Calculated properties

BePdCl6 (space group P1) by r²SCAN -> volume 25 Å³ per atom
monoclinic Lu5Si4 (lutetium silicide) (space group P2_1/c, monoclinic) by r²SCAN -> volume 21 Å³ per atom
Li3Ti4Cl11 (space group P3) by rev-vdW-DF2 -> volume 21 Å³ per atom
defect chalcopyrite zinc indium telluride by HSE06 -> volume 34 Å³ per atom
rhombohedral GeRhS3SeTl (space group R-3, rhombohedral) by r²SCAN -> volume 26 Å³ per atom
ScSe2 (space group C2/m) by r²SCAN -> volume 24 Å³ per atom
tetragonal Ti-Ni-Pt-Zn compound TiNi2Pt10Zn3 (space group P4/mmm, tetragonal) by r²SCAN -> volume 14 Å³ per atom
cubic Sc4Pt7As6 (scandium platinum arsenide) (space group Im-3m, cubic) by r²SCAN -> volume 17 Å³ per atom
Li3CuCl4 (space group Pmn21) by r²SCAN -> volume 20 Å³ per atom
monoclinic SnS (tin(II) sulfide) (space group Cc, monoclinic), nonmagnetic calculation by r2SCAN+rVV10 -> volume 26 Å³ per atom [measured: SnS (Pnma): volume = 24.54 Å³/atom (diffraction)]
monoclinic BiO40ReTa7V7 (space group Cm, monoclinic) by r2SCANh -> volume 16 Å³ per atom
orthorhombic Hf-Os-Au compound Hf12Os9Au5 (space group Cmmm, orthorhombic) by r²SCAN -> volume 18 Å³ per atom
YRh6As4 (space group P-6m2) by r²SCAN -> volume 16 Å³ per atom
rhombohedral Sc4Hf3Zr2C6N2HF (space group R-3m, rhombohedral) by r²SCAN -> volume 12 Å³ per atom
triclinic La4O28Rb4ReSbTa6 (space group P1, triclinic) by r2SCANh -> volume 15 Å³ per atom
rhombohedral CdInN3Ni9Sn (space group R3m, rhombohedral) by r²SCAN -> volume 12 Å³ per atom
2H-GeSi by HSE06 -> volume 21 Å³ per atom
BaLa3Sb2Te2 (space group P4/mmm) by r2SCAN+rVV10 -> volume 36 Å³ per atom
hexagonal Ti2C (dititanium carbide) (space group P6_3mc, hexagonal), nonmagnetic calculation by r²SCAN -> volume 13 Å³ per atom
tetragonal OS4Zn5 (space group I-4, tetragonal) by r²SCAN -> volume 18 Å³ per atom
triclinic Pb3Sc4O12 (lead scandium oxide) (space group P-1, triclinic) by r²SCAN -> volume 12 Å³ per atom
orthorhombic Ba-Sc-Bi compound Ba3ScBi3 (space group Cmce, orthorhombic) by r2SCAN+rVV10 -> volume 42 Å³ per atom
CoGa3(BO3)4 (space group P-1) by r²SCAN -> volume 8 Å³ per atom
KPt3 (space group Pm-3m) by r²SCAN -> volume 17 Å³ per atom